First-principles data

According to SevenNet-l3i5 (machine-learned potential), PdNi5Al6 (C2/m) has a volume of 12.5 Å³/atom.

According to PET-MAD-S 1.6 (machine-learned potential), Cd5ZnSe6 (#146) has a volume of 27.7 Å³/atom.

At the EAM (force field) level, TiCoAl (#156) (remark: doubtful: it relaxed to a cell whose proportions differ from the given one's by over 8%) shows a volume of 15.1 Å³/atom.

According to DFT (PBE), germanium-III (uniaxial [110] strain of +2.4%) has a volume of 21.9 Å³/atom. In experiments on unstrained Ge (P43212), the volume is 20.45 Å³/atom (diffraction).

At the r2SCAN+D3(BJ) level, Mg2SbS2 (#194) shows a volume of 23.9 Å³/atom.

At the DFT (PBE) level, Hf5Ge3 (#193) shows a volume of 19.3 Å³/atom.

At the DFT (PBE) level, Y2GeSiO7 (#8) shows a volume of 13.9 Å³/atom.

At the CHGNet 0.3.0 (machine-learned potential) level, SnSi2 (#156) (remark: doubtful: it relaxed to a cell whose proportions differ from the given one's by over 8%) shows a volume of 25.0 Å³/atom.

At the DFT (PBEsol) level, ZrVN2 (#166) (under an applied pressure of 2 GPa) shows a volume of 10.0 Å³/atom.

At the DFT (PBEsol) level, Cs3CdCl5 (#140) shows a volume of 34.7 Å³/atom.

At the DFT (PBE) level, InAlN2 (#156) (uniaxial [0001] strain of +1.5%) shows a volume of 13.5 Å³/atom.

At the PET-OMat-S (machine-learned potential) level, trigonal selenium (#152) shows a volume of 29.8 Å³/atom. As measured, it has a volume of 26.10 Å³/atom (diffraction).

At the DFT (r2SCAN) level, In4SiO8 (#12) shows a volume of 13.0 Å³/atom.

At the PET-OMat-S (machine-learned potential) level, GaAl2Sb3 (#156) (under an applied pressure of 3 GPa) shows a volume of 28.5 Å³/atom.

According to DFT (PBE), SnGe4Si (Imm2) (+2% biaxial strain in the (001) plane) has a volume of 26.0 Å³/atom.

According to SevenNet-0 (machine-learned potential), AuLi2AsTe4 (#111) (-2.4% (110) biaxial strain) has a volume of 30.5 Å³/atom.